Calculated properties

Li2MgH4 in I4/mmm, #139
functional: SevenNet-0 (machine-learned potential)
volume per atom: 11 Å³ per atom

Ruddlesden-Popper Ba2ZrO4 in I4/mmm, #139, at 3 GPa
functional: r²SCAN+D3(BJ)
volume per atom: 16 Å³ per atom
lab value: Ba2ZrO4 (I4/mmm) at ambient pressure: volume 17.16 Å³/atom (diffraction)

HfV2CN2 in I4mm, #107
functional: PBEsol
volume per atom: 10 Å³ per atom

Ca2GdO3 in P-3m1, #164
functional: PBEsol
remark: not the ground state
volume per atom: 14 Å³ per atom

In3Ga3NPSb4 in Pmm2, #25
functional: PBEsol
volume per atom: 26 Å³ per atom

Ge5Si in P3m1
functional: WC
volume per atom: 23 Å³ per atom

Ca4Ga6O13 in I-43m, #217
functional: TM
volume per atom: 16 Å³ per atom

antifluorite Rb2O
functional: SCAN+rVV10
volume per atom: 25 Å³ per atom
lab value: volume 25.52 Å³/atom (diffraction)

BaAgAuS2 in Cmme, #67
functional: optPBE-vdW
volume per atom: 24 Å³ per atom

Ta2SiP in P4mm, #99
functional: PET-OMat-S (machine-learned potential)
volume per atom: 16 Å³ per atom

MgCdHg2Te4 in I-42m
functional: LDA
volume per atom: 34 Å³ per atom

L12 PtNi3 in Pm-3m
functional: HSEsol
remark: doubtful: the run may have ended in a false, metastable or unconverged electronic or spin state
volume per atom: 12 Å³ per atom